DFT results

Compound; Space group; Theory; Lattice parameter along the a axis [angstrom]; Lattice parameter c [angstrom]; observed
Al5Mo; R-3c; DFT (r2SCAN); 4.9036; 26.2122; a = 4.951, c = 26.23 Å (diffraction)